KPt2S3 in R-3m
functional: DD-r2SCANH with spin-orbit coupling
computed band gap: 2.1 eV

CdAlGeN<sub>3</sub> in Cc, #9
functional: an optimally tuned hybrid with spin-orbit coupling
computed band gap: 3.3 eV

Li<sub>2</sub>PtO<sub>3</sub> (lithium platinum oxide) in C2/m, #12
functional: r2SCAN
computed band gap: 2.4 eV
experiment: band gap = 2.3 eV (UV-visible reflectance)

SrCdSiS<sub>4</sub> in Ama2, #40
functional: HSE06
computed band gap: 3.8 eV
experiment: band gap = 3.61 eV (orthorhombic layered, powder, UV-vis-NIR diffuse reflectance)

SrYb<sub>3</sub>O<sub>4</sub> (strontium ytterbium oxide) in Pm-3m, #221
functional: HSE06
computed band gap: 1.0 eV

intermetallic LuIr<sub>3</sub> in Pm-3m, #221
functional: r2SCAN
computed band gap: 0.0 eV
experiment: LuIr3 (phase not stated): band gap = 0 eV (a metal, no gap)

AgMnF3 in R-3c
functional: r2SCAN+U
computed band gap: 1.6 eV

BaSrTc<sub>2</sub>O<sub>6</sub> (barium strontium technetium oxide) in P4/mmm, #123
functional: HSE06
computed band gap: 2.9 eV

CaCo<sub>4</sub>P<sub>3</sub> (calcium cobalt phosphide) in P4/mmm, #123
functional: r2SCAN
computed band gap: 0.0 eV

ScCrFeB<sub>6</sub> (scandium chromium iron boride) in Pmma, #51
functional: PBE
computed band gap: 0.0 eV

Sr2ZnTeO6 in I4/m
functional: HSE06
computed band gap: 3.5 eV
experiment: Sr2ZnTeO6 (C2/m): band gap = 4.14 eV (powder, 298 K, diffuse reflectance)

TlDyTe<sub>4</sub> (thallium dysprosium telluride) in P4/nbm, #125
functional: HSE06
remark: 4f levels left out
computed band gap: 0.5 eV

TlCuTe<sub>4</sub> (thallium copper telluride) in P2<sub>1</sub>2<sub>1</sub>2<sub>1</sub>, #19
functional: HSE06
computed band gap: 0.7 eV

TlAs (thallium arsenide) in P2<sub>1</sub>/c, #14
functional: HSE06
computed band gap: 0.0 eV

2H-PbI<sub>2</sub>
functional: HSEsol
computed band gap: 2.9 eV
experiment: band gap = 2.53 eV (low temperature, exciton energy plus binding energy, exciton spectroscopy)

AgAlS<sub>2</sub> (silver aluminum sulfide) in Cmmm, #65
functional: HSE06
computed band gap: 2.7 eV
experiment: AgAlS2 (I-42d): band gap = 3.13 eV (single crystal, room-temperature gap)

KMo2F7 in Fm-3m
functional: HSE06
computed band gap: 3.2 eV

Sc<sub>2</sub>CO in I4<sub>1</sub>/amd, #141
functional: r2SCAN
computed band gap: 0.0 eV

SrLuCuSe<sub>3</sub> (strontium lutetium copper selenide) in Cmcm, #63
functional: HSE06
computed band gap: 2.0 eV

BaNiS<sub>2</sub> (barium nickel sulfide) in Cmcm, #63
functional: r2SCAN+rVV10
computed band gap: 0.1 eV

BiSF in P6<sub>3</sub>/mmc, #194
functional: HSE06
computed band gap: 1.9 eV

CoAu<sub>3</sub>Cl<sub>6</sub> (cobalt gold chloride) in C2/m, #12
functional: DD-r2SCANH with spin-orbit coupling
computed band gap: 1.9 eV

AlP (aluminum phosphide) in P6cc, #184, without spin polarization
functional: r2SCAN
computed band gap: 2.4 eV
experiment: AlP (phase not stated): band gap = 2.45 eV (approximate)

intermetallic DyMg<sub>7</sub> in Cmcm, #63
functional: PBE
remark: 4f levels left out
computed band gap: 0.0 eV

Tl<sub>4</sub>HgTe<sub>3</sub> (thallium mercury telluride) in I222, #23
functional: r2SCAN+rVV10
computed band gap: 0.4 eV

K<sub>2</sub>PtF<sub>4</sub> (potassium platinum fluoride) in I4/mmm, #139, without spin polarization
functional: r2SCAN
computed band gap: 3.1 eV

orthorhombic LuF<sub>3</sub>
functional: HSE06
computed band gap: 10.0 eV

LiBi(CO3)2 in C2
functional: HSE06
computed band gap: 5.6 eV

BeHBO<sub>3</sub> in P2<sub>1</sub>, #4
functional: r2SCAN
computed band gap: 7.5 eV

RbTl(SO<sub>4</sub>)<sub>2</sub> in R32, #155
functional: HSE06
computed band gap: 3.9 eV

KCaN (potassium calcium nitride) in P4/nmm, #129
functional: HSE06
computed band gap: 1.6 eV

Tl<sub>2</sub>Cu<sub>2</sub>SnSe<sub>4</sub> (thallium copper tin selenide) in Ibam, #72
functional: HSE06
computed band gap: 0.3 eV